DFT results

Cd3ZnSe4 (Pm)
functional: PET-OMAD-S (machine-learned potential)
enthalpy of formation: -0.58 eV atom⁻¹

ZrTaSi₂ (No. 47)
functional: DFT-PBEsol
volume per atom: 16.4 Å^3/atom

CsBr2F (P4/mmm)
functional: WC
volume per atom: 32.8 Å^3/atom

lonsdaleite (C)
functional: HSE06@PBE
calculated minimum direct band gap: 6.290 eV
experiment: C (diamond, Fd-3m): smallest direct gap = 7.3 eV

CdGeNP (No. 156)
functional: PBE0
calculated band gap: 1.79 eV

GaZnInO₄ (No. 160)
functional: DFT-PBE
volume per atom: 12.3 Å^3/atom

Cd₂Mg₂S₃Se (No. 25)
functional: DFT (LDA)
electron effective mass: 0.17 m_0

TiCoCu₂Al₈ (No. 89)
functional: RPBE
calculated band gap: 0.00 eV

HfZrTa₃NbC₆ (No. 8)
functional: DFT-PBEsol
DOS near E_F (about ±0.4 eV): 0.299 states/eV per atom

TaZn₂ (No. 227), at the lattice parameters of HfZn₂
functional: DFT-PBE
B_0: 93 GPa

CaRh₂O₄ (No. 227), +1.5% axial strain in the [111] direction
functional: DFT-PBE
a: 8.992 Å
density: 5.663 g/cc
mean distance to the closest neighbouring atom: 2.111 Å
distance from rhodium to the closest atom in its first coordination shell: 2.087 Å
longest Rh–neighbour distance in the first coordination sphere: 2.095 Å
mean strain normal to the load axis: -0.501 %

SiO2 (Pna21), -1.5% biaxial strain in the (001) plane
functional: HSE06@PBE
calculated minimum direct band gap: 7.500 eV
experiment: unstrained SiO2 (P42/mnm): optical gap = 8.75 eV (single crystal, 290 K, optical absorption threshold)

Pb2Se2VO8Cl (P21)
functional: DFT-r2SCAN
remark: doubtful
electron effective mass: 1.89 m_0

VNiGeSi (No. 31)
functional: DFT-PBE
calculated band gap: 0.00 eV

AuAgSb (No. 129)
functional: vdW-DF2
remark: doubtful: it includes the strain energy of another functional's geometry
enthalpy of formation: 0.34 eV atom⁻¹

ZrSi₅C₆ (No. 156), at the lattice parameters of TiSi₅C₆
functional: DFT-HSE06
calculated band gap: 1.25 eV

BaVO2S (Pmm2), spins alternating (001) planes
functional: r2SCAN+rVV10
magnetic moment: 0.00 μB per atom

ZrHfN₂ (No. 123)
functional: DFT-PBEsol
remark: without LO-TO splitting
highest Γ-point phonon frequency: 520 1/cm

TiAlN₂ (No. 115)
functional: WC
DOS near E_F (about ±0.2 eV): 0.556 states/eV per atom
average band velocity magnitude at E_F: 3.111 10⁵ m/s

MgCd₂ZnTe₄ (No. 6), pressure: 6 GPa
functional: GLLB-SC
electron effective mass: 0.14 m_0

fluorite-type SrCl₂ (No. 225), (001) biaxial strain, ε = -2%
functional: GW (G0W0 from PBE)
calculated minimum direct band gap: 7.813 eV
experiment: unstrained SrCl2 (Fm-3m): band gap = 7.5 eV

MnNi₃Al₂ (No. 123)
functional: DFT-PBEsol
enthalpy of formation: -0.44 eV atom⁻¹

Si₃C₂Ge (No. 44)
functional: DFT-PBE
volume per atom: 13.4 Å^3/atom

MnB₂VO₆ (No. 148)
functional: DFT-PBEsol
a: 4.630 Å
lattice parameter c: 14.46 Å
density: 4.149 g/cc
mean distance to the closest neighbouring atom: 1.512 Å
distance from boron to the closest atom in its first coordination shell: 1.383 Å
longest B–neighbour distance in the first coordination sphere: 1.383 Å

β-WC
functional: revPBE
remark: doubtful: it includes the strain energy of another functional's geometry
energy relative to the WC-type phase: 443.6 meV atom⁻¹

In₃PAs₂ (No. 119)
functional: PET-OMat-S (machine-learned potential)
B_0: 51 GPa

zinc-blende GaSb
functional: DFT-PBEsol
mean distance to the closest neighbouring atom: 2.646 Å
a: 6.111 Å
mean distance between the gallium site and the 4 closest atoms: 2.646 Å
experiment: a = 6.095 Å (diamond-like)

InAlAsN (No. 25), (001) biaxial strain, ε = +1.5%
functional: DFT-PBE
a: 3.345 Å
lattice parameter b: 4.102 Å
lattice parameter c: 5.553 Å
density: 5.028 g/cc
mean distance to the closest neighbouring atom: 2.156 Å
distance from aluminum to the closest atom in its first coordination shell: 1.913 Å

Ni3Ge2Si3As6 (I-43m)
functional: DFT-PBE
maximum local spin moment: 0.000 μB

Cd₃ZnTe₂Se₂ (No. 38), uniaxial [001] strain of -3.6%, laterally clamped
functional: DFT (LDA)
calculated minimum direct band gap: 0.312 eV

BaSnTe₂ (No. 166)
functional: GW (G0W0 from PBEsol)
calculated band gap: 1.77 eV

L12 PtNi3 (Pm-3m)
functional: DFT-PBEsol
B_0: 236 GPa